DFT results

crystal, space group, system, method, remark, result, measured
H2TeO3, P1, -, HSE06@PBE, -, calculated direct band gap 5.169 eV, -
TiC, F-43m, on the lattice of SnC, PET-OMat-S (machine-learned potential), -, bulk elastic modulus 67 GPa, "unstrained TiC (cubic, Fm-3m): bulk modulus = 242 GPa (polycrystal, 293 K)"
rhombohedral S₈Sn₃Ti, No. 166, -, HSEsol, -, calculated band gap 1.32 eV, -
monoclinic Ni₃PtSi₄, No. 6, +3.38% shear strain between [100] and [010], WC, -, "near-Fermi-level density of states (DOS, window half-width ≈ 0.2 eV) 0.304 states/eV per atom", -
trigonal ScSe₂TaTe₂, No. 156, on the lattice of ScTaS2Te2, DFT (PBE), -, "near-Fermi-level density of states (DOS, window half-width ≈ 0.2 eV) 0.644 states/eV per atom", -
Co3NiFe4, Im-3m, -, DFT-LDA, -, "near-Fermi-level density of states (DOS, window half-width ≈ 0.2 eV) 1.221 states/eV per atom; spin polarisation in the vicinity of the Fermi level -74.13 %; maximum local spin moment 2.639 μB", -
rock-salt LaP, -, +1.2% biaxial strain in the (001) plane, PBE0, "doubtful: the step to a band edge, which was taken from another method's bands, may not hold here", calculated direct band gap 1.193 eV, -
Bi₅SbSeTe₈, -, "sheet, +1.5% uniaxial strain along a shortest lattice vector, other dimensions held", DFT (PBEsol), -, calculated direct band gap 0.992 eV, -
In4Se3S, P3m1, -, PBE+D4, -, electron effective mass 0.08 m0, -
ZrNbTi2O8, C222, -, HSE06 hybrid DFT, -, maximum local spin moment 0.443 μB, -
wurtzite MgO, No. 186, -1.5% biaxial strain in the (11-20) plane, DFT (PBEsol), without LO-TO splitting, highest Γ-point phonon frequency 544 1/cm, "unstrained MgO (rocksalt, Fm-3m): highest zone-centre phonon = 396.5 cm⁻¹ (single crystal, 295 K, infrared reflectance)"
tetragonal ordered Cs₀.₅Rb₀.₅Cl, No. 123, -, PET-MAD-S 1.6 (machine-learned potential), -, elastic stiffness coefficient c44 5.75 GPa, -
cubic AlLaO₃, -, -1% uniaxial strain along [001], PBEsol+D4, -, strain energy per atom 1.036 meV/atom; uniaxial stress (tension positive) -3.156 GPa, -
trigonal C₄Si₃Ta, No. 156, -, SevenNet-0 (machine-learned potential), -, elastic stiffness coefficient c44 78.99 GPa, -
rock-salt LaS, Fm-3m, at 2 GPa, DFT (PBE), -, lattice parameter a 5.836 Å; density 5.713 g cm⁻³; average nearest-neighbor distance 2.918 Å; shortest S–X distance (X in the first shell) 2.918 Å; largest S–ligand distance in the first coordination shell 2.918 Å; volume change -2.314 %, "LaS (Fm-3m) at ambient pressure: density = 5.61 g/cm³ (x-ray); LaS (rocksalt, Fm-3m) at ambient pressure: a = 5.857 Å (powder XRD)"
orthorhombic CoNi₃Si₈, No. 47, +0.75% biaxial strain in the (001) plane, PET-OMat-S (machine-learned potential), -, strain energy per atom 0.941 meV/atom; mean in-plane stress (negative in compression) 1.531 GPa, -
tetragonal CrLaO₂S, No. 123, on the lattice of LaTiO2S, RPBE, -, magnetization M 0.59 μB per atom, -
HfNi5, F-43m, -, DFT (PBE), -, atomic volume 12.4 A^3/atom, -
tetragonal O₆Pb₂TiZr, No. 99, P4mm order with 67% unlike pairs, r²SCAN+rVV10, -, energy relative to the I4mm ordering -8.034 meV/atom, -
monoclinic Au₄Cu₃PdSn₄, No. 12, -, PET-OMat-S (machine-learned potential), without LO-TO splitting, highest Γ-point phonon frequency 183 1/cm, -
ZrWN2, P-6, -3% biaxial strain in the (0001) plane, r2SCAN meta-GGA, -, atomic volume 11.3 A^3/atom, -
alabandite (MnS), -, -, DFT (PBE), not the ground state, maximum local spin moment 4.130 μB; transverse wave speed cT in a polycrystalline solid 3.054 km s⁻¹; θD^el 392.2 K, "ordered moment = 5 μB (α, for Mn, low temperature, neutron diffraction), Debye temperature = 318 K (diffraction, neutral-atom scattering factors, X-ray Debye-Waller factors)"
L12 Ni₃Pt, -, -, PW91, -, formation energy per atom -0.06 eV per atom, -
monoclinic AgCu₃Ni₂, No. 6, +1.2% biaxial strain in the (001) plane, LAK, -, "near-Fermi-level density of states (DOS, window half-width ≈ 0.2 eV) 0.593 states/eV per atom", -
hexagonal BiGaMn₆, No. 187, -, PET-OMat-S (machine-learned potential), -, atomic volume 13.7 A^3/atom, -
monoclinic AlAs₃In₃P, No. 6, -, LAK, -, calculated direct band gap 1.085 eV, -
monoclinic Cs₄S₅V₂, No. 8, -0.8% biaxial strain in the (010) plane, DFT (PBEsol), -, magnetization M 0.36 μB per atom, -
PbSiAs2, R3m, -, DFT (PBEsol), -, atomic volume 26.6 A^3/atom, -
Cl₂P₂VZr, -, "sheet, on the lattice of ZrVAs2Cl2", DFT-LDA, doubtful, work function Φ 5.16 eV, -
tetragonal CrN₂Ti, No. 123, on the lattice of TiMoN2, optB86b-vdW, -, magnetization M 0.63 μB per atom, -
tetragonal ordered Sn₀.₅Ge₀.₅, No. 119, +0.5% biaxial strain in the (110) plane, PET-OMAD-S (machine-learned potential), -, atomic volume 22.7 A^3/atom, -
monoclinic AgAu₃S₂, No. 12, -, DFT (PBEsol), doubtful: it includes the strain energy of another functional's geometry, formation energy per atom 0.17 eV per atom, -